First-principles data

optB88-vdW gives AgCuF2 (P4/mmm) (remark: doubtful) a density of states within about 0.2 eV of the Fermi level of 0.453 states/eV per atom.
PBEsol predicts that CoAl3 (Pm-3m) (under uniaxial strain of +3% in the [111] direction) has a volume of 13 Å³ per atom.
PBE predicts that Ga4Al3P3As4 (R3m) has a lattice constant a of 3.989 Å, a lattice constant c of 68.37 Å, a density of 3.978 g/cm³ and a mean distance to the nearest neighbour of 2.420 Å.
PBE+D3(BJ) gives alpha-BeBr2 (uniaxial [001] strain of +3%, laterally clamped) (remark: without LO-TO splitting) a highest zone-center phonon frequency of 579 cm⁻¹. Experiment gives unstrained BeBr2 (Ibam) a highest zone-centre phonon of 585 cm⁻¹ (powder, Raman spectroscopy).
PBEsol predicts that GaAlN2 (Pmc2_1) has a mean electron effective mass of 0.24 electron masses.
rev-vdW-DF2 predicts that MgZn5STe5 (P3m1) (remark: doubtful: it includes the strain energy of another functional's geometry) has a formation energy of -0.5 eV per atom.
PET-OMat-S (machine-learned potential) gives Hf2NbMoC4 (R3m) a formation energy of -0.6 eV per atom.
HSEsol gives ZrTi3O8 (Cm) (+0.8% biaxial strain in the (100) plane) a calculated smallest direct gap of 4.474 eV.
PBEsol gives K2Si2O5 (I4_1/a) ((110) plane strained biaxially by -1%) a lattice constant c of 7.613 Å, a density of 2.433 g/cm³, a mean distance to the nearest neighbour of 1.823 Å, a shortest distance from K to its first shell of neighbours of 2.566 Å, a longest distance from K to its first shell of neighbours of 2.599 Å and a strain normal to the (110) plane of 1.369 %. Measurements on unstrained K2Si2O5 (phase not stated) find a density of 2.456 g/cm³ (298 K).
rev-vdW-DF2 gives PbCr2SnO6 (P4mm) a density of 6.828 g/cm³, a mean distance to the nearest neighbour of 1.936 Å, a lattice constant a of 3.734 Å, a lattice constant c of 9.174 Å and a mean distance from the Sn site to its 4 nearest neighbours of 2.342 Å.
SevenNet-0 (machine-learned potential) gives TiV2NbO8 (Cmm2) (+1.5% shear strain between [001] and [100]) an energy relative to the unstrained cell of -0.596 meV/atom and a shear stress of 0.313 GPa.
WC predicts that TiMoN2 (P3m1) (-3% biaxial strain in the (10-10) plane) has a density of states within about 0.4 eV of the Fermi level of 0.407 states/eV per atom.